| Formula | Space group | System | Method | Calculated bandgap [eV] | experimental value |
|---|---|---|---|---|---|
| Si$_{2}$Sr | R$\bar{3}$m, No. 166 | - | HSE06 | 0.00 | Si2Sr (P4132): band gap = 0.04 eV (infrared optical conductivity) |
| thortveitite-type O$_{7}$Sc$_{2}$Si$_{2}$ | - | ε_[001] = +1%, uniaxial | B1WC | 6.11 | - |
| PbBrI | P21/m | -2% biaxial strain in the (100) plane | rVV10 | 2.19 | - |
| Mg$_{2}$Se$_{4}$TeZn$_{3}$ | R3m, No. 160 | ε_[1$\bar{1}$00] = -3.6%, uniaxial | LDA | 0.19 | - |
| As$_{2}$Ga$_{3}$N | I$\bar{4}$m2, No. 119 | - | HSE06 | 0.27 | - |
| InY | Pm$\bar{3}$m, No. 221 | in the YAg lattice | HSE06 | 0.00 | - |
| Hg$_{2}$Se$_{3}$TeZn$_{2}$ | Cm, No. 8 | - | HSE06 | 0.73 | - |
| Al$_{2}$N$_{3}$Sc | Imm2, No. 44 | - | SCAN0 | 4.75 | - |
| GaO$_{6}$ScZn$_{3}$ | R3m, No. 160 | - | r²SCAN+D3(BJ) | 2.16 | - |
| Ag$_{8}$HgSr$_{2}$Zn | P$\bar{6}$m2, No. 187 | - | LDA | 0.00 | - |
| fcc Al | - | shear strain of +3.38% between the [001] and [110] directions | HSE12s | 0.00 | unstrained Al (Fm-3m): band gap = 0 eV (a metal, no gap) |
| Hg$_{5}$Se$_{4}$Te | R3m, No. 160 | +2.4% strain along the [0001] axis, no transverse cell relaxation | HSE06 | 0.00 | - |
| AlInLi$_{2}$S$_{3}$Se | P1, No. 1 | - | optB88-vdW | 2.65 | - |
| CuPd$_{2}$Zr | I4/mmm, No. 139 | - | HSE06 | 0.00 | - |
| Ti2CuAl3 | Cmmm | - | HSE06 | 0.00 | - |
| SbScSe | P4/nmm, No. 129 | ε_[001] = +3%, uniaxial | r²SCAN+SOC | 0.00 | - |
| HgMg$_{2}$Se$_{5}$Zn$_{2}$ | R3m, No. 160 | +3% strain along the [11$\bar{2}$0] axis, no transverse cell relaxation | MVS | 1.79 | - |
| full-Heusler InNi$_{2}$Ti | - | - | r2SCAN | 0.00 | - |
| GaIn$_{4}$P$_{4}$Sb | Imm2, No. 44 | - | N12-SX | 0.95 | - |
| NbRu$_{6}$Si$_{4}$W | I4/mmm, No. 139 | - | mBEEF | 0.00 | - |
| Ba$_{2}$CaO$_{6}$W | C2/m, No. 12 | ε_[001] = -2%, uniaxial | DD-r²SCANH | 5.28 | unstrained Ba2CaO6W (I4/m): optical gap = 3.6 eV (at room temperature, from the onset of optical absorption) |
| AsGa$_{2}$InP$_{2}$ | I$\bar{4}$m2, No. 119 | pressurized to 2 GPa | GW (G0W0@r²SCAN) | 1.82 | - |
| Cd4S2SeTe | Cm | - | TPSSh | 1.29 | - |
| NiAgIn4 | P4/mmm | at 6 GPa | PBEsol | 0.00 | - |